Simulation summary

crystal; symmetry; case; lab value; method; remark; result
HgGeSe2; Pmn21; +1.2% biaxial strain in the (001) plane; -; PBE; doubtful: it relaxed to a cell whose proportions differ from the given one's by over 8%; calculated lowest direct bandgap 0.599 eV
BiRuO3; P4mm, No. 99; -; -; rev-vdW-DF2; -; formation energy -1.00 eV atom⁻¹
WMoO6; P4mm; +2% biaxial strain in the (001) plane; -; HSE06@PBE; -; calculated VBM–CBM gap 1.77 eV
MoWS4; P-6m2, No. 187; -; -; PBE+D3(BJ); -; "cell parameter a 3.152 angstrom; unit-cell parameter c 12.12 angstrom; calculated density 6.500 g cm⁻³; mean nearest-neighbour distance 2.404 angstrom; min. W–1NN distance 2.407 angstrom; longest center-to-vertex distance in the W coordination polyhedron 2.407 angstrom"
Pb8C7Ge; P3m1, No. 156; under 6 GPa pressure; -; LDA; -; DOS within ~0.4 eV of EF 0.205 states/eV per atom
Bi6Te5Se; P3m1, No. 156; -; -; PBE+D3(BJ); -; formation energy -0.23 eV atom⁻¹
MoSSe; P-6m2, No. 187; +0.5% [0001] uniaxial strain; -; SevenNet-l3i5+D3(BJ) (machine-learned potential); -; lowest optical phonon frequency at Γ (imaginary shown as negative) 15.86 cm^-1
AuSbSSe; R3m, No. 160; -; -; PBE+D3; -; calculated VBM–CBM gap 0.46 eV
ScAlBN3; P3m1, No. 156; -; -; PET-OMAD-S (machine-learned potential); -; lowest optical phonon frequency at Γ (imaginary shown as negative) 40.66 cm^-1
CaBSnN; P4/nmm, No. 129; -; -; PET-OMAD-S (machine-learned potential); without LO-TO splitting; maximum zone-center phonon frequency (no LO-TO splitting) 1404 cm^-1
CoAgNi; P3m1, No. 156; -; -; vdW-DF; doubtful; "DOS within ~0.4 eV of EF 1.202 states/eV per atom; largest local spin magnetic moment μ_spin 1.760 Bohr magnetons"
h-BN; P63/mmc; -; -; r²SCAN; -; average electron effective mass 0.55 m₀
GeSiC2; P-4m2, No. 115; -; -; r2SCAN+SOC; -; average volume per atom 11.2 Å^3/atom
cubic GeTe; -; -; volume 26.81 Å³/atom (diffraction); r²SCAN; -; average volume per atom 26.6 Å^3/atom
AlGaN2; Cm, No. 8; -; -; PBEsol; -; "calculated density 4.745 g cm⁻³; mean nearest-neighbour distance 1.905 angstrom; cell parameter a 11.55 angstrom; unit cell dimension b 3.148 angstrom; unit-cell parameter c 7.457 angstrom; cell angle beta (conventional cell) 105.0 deg"
Zr2PtNi; Amm2, No. 38; -; -; PBEsol; -; longest center-to-vertex distance in the Ni coordination polyhedron 2.900 angstrom